Simulation summary

DFT-PBEsol predicts that Cu2PbO3 (space group P2/m) has an average volume per atom of 13.5 Å³/atom.
DFT-r2SCAN predicts that Ca3Sr3GeO8 (space group C2/m) (ε_biax = -1.5% in the (001) plane) has a lattice parameter a of 9.556 Å, a unit cell dimension b of 9.575 Å, a c of 6.792 Å, a mass density of 4.301 g/cc, an average nearest-neighbor distance of 2.192 Å and a shortest Ca–neighbor distance in the first coordination shell of 2.336 Å.
BEEF-vdW predicts that ZnHgCdMgS4 (space group Pm) (remark: without LO-TO splitting) has a highest Γ-point phonon frequency of 341 1/cm.
BLYP predicts that Rb3BrI2 (space group P-3m1) has a minimum optical phonon frequency ω_min at the Γ point (imaginary modes negative) of 36.12 1/cm.
HSEsol gives Li2RbCs3P2 (space group Pm) a calculated minimum direct band gap of 1.522 eV.
DFT-PBEsol gives AlGa5As6 (space group P3m1) a minimum optical phonon frequency ω_min at the Γ point (imaginary modes negative) of 36.96 1/cm, an average lattice thermal conductivity at room temperature of 26.30 W m⁻¹ K⁻¹, a lattice thermal conductivity κ⊥ (normal to c) at room temperature of 29.55 W m⁻¹ K⁻¹ and a mean κ_lat of the monoisotopic crystal at room temperature of 26.66 W m⁻¹ K⁻¹.
DFT-HSE06 predicts that YZnSn2 (space group P4/nmm) (-1% biaxial strain in the (001) plane) has a density of states within about 0.2 eV of the Fermi energy of 0.366 states/eV per atom, an energy relative to the unstrained structure of 1.622 meV atom⁻¹ and a mean in-plane stress (negative in compression) of -1.179 GPa.
DFT-r2SCAN gives Ti4Si3C (space group Pm-3m) an average volume per atom of 14.9 Å³/atom.
DFT-HSE06 predicts that BiAl3InAs3 (space group Pm) (remark: without LO-TO splitting) has a highest Γ-point phonon frequency of 358 1/cm.
DFT-r2SCAN gives Pb5GeSe6 (space group C2/m) a ΔHf of -0.57 eV atom⁻¹.
MEAM (force field) gives Cu3Au-type Pt3Ti an average volume per atom of 15.3 Å³/atom. As measured, it has a volume of 14.80 Å³/atom (diffraction).
DFT-PBEsol predicts that GaAlIn2S4 (space group P1) has an average volume per atom of 23.6 Å³/atom.
PET-MAD-S 1.6 (machine-learned potential) predicts that Al3Ag2Sr (space group P6/mmm) has a bulk modulus B0 of 65 GPa.
SCAN predicts that Ga2Pd4YCa (space group P-6m2) has a density of states within about 0.2 eV of the Fermi energy of 0.469 states/eV per atom.
DFT-PBEsol gives Y2C electride (space group R-3m) (remark: without LO-TO splitting) a highest Γ-point phonon frequency of 396 1/cm.
DFT-HSE06 gives WC-type TaAs a density of states within about 0.2 eV of the Fermi energy of 0.110 states/eV per atom.
DFT-r2SCAN gives Ni2LaP2 (space group I4/mmm) a ΔHf of -1.06 eV atom⁻¹.
DFT-HSE06 predicts that LiY2Sb4 (space group P-4m2) (constrained to the Y2ZnSb4 lattice) has a density of states within about 0.2 eV of the Fermi energy of 0.329 states/eV per atom.
DFT-r2SCAN gives BiCu3S4 (space group P-43m) a mass density of 5.413 g/cc, an average nearest-neighbor distance of 2.330 Å, a lattice parameter a of 5.451 Å and a mean distance d_avg of the 4 nearest atoms from the Bi site of 2.596 Å.
DFT-r2SCAN predicts that Ni2RhLu3 (space group P4/mmm) (constrained to the Sc3RhNi2 lattice) has a minimum optical phonon frequency ω_min at the Γ point (imaginary modes negative) of 69.18 1/cm.
DFT-HSE06 gives AuNbTa2 (space group P4/mmm) a density of states within about 0.4 eV of the Fermi energy of 0.696 states/eV per atom.
DFT-r2SCAN predicts that PtAl (space group Pmma) has a mass density of 12.79 g/cc, an average nearest-neighbor distance of 2.663 Å, a lattice parameter a of 4.484 Å, a unit cell dimension b of 2.794 Å, a c of 4.601 Å and a mean distance d_avg of the 12 nearest atoms from the Al site of 2.747 Å. As measured, PtAl (P213) has a density of 12.8 g/cm³ (X-ray).
DFT (LDA) predicts that Zn3HgCdSe5 (space group Imm2) has a ΔHf of -0.54 eV atom⁻¹.
DFT-HSE06 gives BaCu2HfS4 (space group I222) a calculated minimum direct band gap of 2.546 eV.